cubic CaF₂, +1% axial strain along [001] at fixed cross-section / DFT-PBE / calculated band gap: 7.03 eV [measured: unstrained CaF2 (fluorite, Fm-3m): band gap = 12.0 eV]
Cu6AlGa (Pmm2) / DFT-PBEsol / calculated band gap: 0.00 eV
GeZr₂O₆ (C2, no. 5) / MACE-MPA-0 (machine-learned potential) / Hill-averaged shear modulus GH: 8.61 GPa / E_Hill: 22.20 GPa / ν_VRH: 0.290 / polycrystalline P-wave velocity: 3.103 km/s / vt (polycrystal): 1.689 km/s / Debye temperature from elastic constants: 201.8 K
rock-salt SnTe (Fm-3m), at 6 GPa / PW91 / volume: 29.9 Å³/atom [measured: SnTe (Fm-3m) at ambient pressure: volume = 31.55 Å³/atom (diffraction)]
HfSSe (P2₁/m, no. 11), uniaxially strained by -0.8% along [001] / r2SCAN+rVV10 / volume: 23.8 Å³/atom
Co₃Cu₃Sn₂ (R-3m, no. 166) / DFT-PBE / volume: 13.8 Å³/atom
ordered Si₀.₂₅Ge₀.₇₅O₂ (Immm, no. 71), under 4.5 GPa pressure / DFT-PBEsol / mh* (harmonic average over directions): 1.235 m_0
Ba₂LaFe₃O₉ (P-3m1, no. 164), under 2.5 GPa pressure / DFT (LDA) / volumetric change: -1.250 %
Hg2SSe (P3m1) / DFT-PBEsol / Hill-averaged shear modulus GH: 14.54 GPa / E_Hill: 40.06 GPa / single-crystal elastic constant C11: 75.16 GPa / single-crystal elastic constant C12: 47.72 GPa / single-crystal elastic constant C13: 39.64 GPa / single-crystal elastic constant C33: 87.92 GPa
MgPb₂S₂Se (Imm2, no. 44), (001)-plane biaxial strain: -4.5%, cell clamped out of plane / DFT-PBEsol / energy difference ΔE with respect to the unstrained lattice: 47.78 meV per atom / average in-plane stress (tensile positive): -7.761 GPa
NaMgAs (P4/nmm, no. 129), (001) biaxial strain, ε = -2.4% / DFT (LDA) / calculated lowest direct bandgap: 0.847 eV
In₅GaTe₂Se₄, two-dimensional structure / revPBE / mh* (harmonic average over directions): 0.246 m_0
W7Ru (P-4m2) / GFN1-xTB (tight binding) / volume: 17.3 Å³/atom
ordered Mg₀.₂₅Cd₀.₇₅S (P3m1, no. 156) / DFT-PBE / Hill-averaged shear modulus GH: 17.66 GPa / E_Hill: 47.79 GPa / single-crystal elastic constant C11: 79.20 GPa / single-crystal elastic constant C12: 45.01 GPa / single-crystal elastic constant C13: 38.03 GPa
ordered Ba₀.₇₅Sr₀.₂₅Si₂ (R32, no. 155) / DFT-PBEsol / formation energy from the elements: -0.43 eV atom⁻¹
beta-InSe (P6₃/mmc, no. 194), under 1.5 GPa pressure / PBE+D3(BJ) / volume: 27.9 Å³/atom
CsCl-type RuSi, same cell size and shape as RuAl / PW91 (remark: doubtful) / DOS within ~0.2 eV of EF: 0.147 states/eV per atom
Fe2Si (P63/mmc), at 1.5 GPa / optB88-vdW / DOS within ~0.2 eV of EF: 1.034 states/eV per atom / spin polarisation near the Fermi level: -39.02 % / largest atomic spin magnetic moment: 2.018 μB
TaSTe (R3m) / DFT (LDA) / formation energy from the elements: -0.83 eV atom⁻¹
SrAl₄ (I4/mmm, no. 139), uniaxially strained by +3% along [001] / PET-MAD-S 1.6 (machine-learned potential) (remark: without LO-TO splitting) / ω_max(Γ): 333 1/cm
YGdCuO₄ (Cmcm, no. 63) / DFT-PBEsol / formation energy from the elements: -2.74 eV atom⁻¹
ordered TiGe₀.₅Si₁.₅ (P2/c, no. 13), (001) biaxial strain, ε = +2% / DFT-r2SCAN / volume: 14.9 Å³/atom
BaNCSCl (P2₁/m, no. 11), uniaxially strained by +3% along [010] / PBE+D3(BJ) / calculated band gap: 4.10 eV
ZrSi₂N₄ (Pm, no. 6), uniaxially strained by +2% along [100] / PBE0 / calculated band gap: 3.96 eV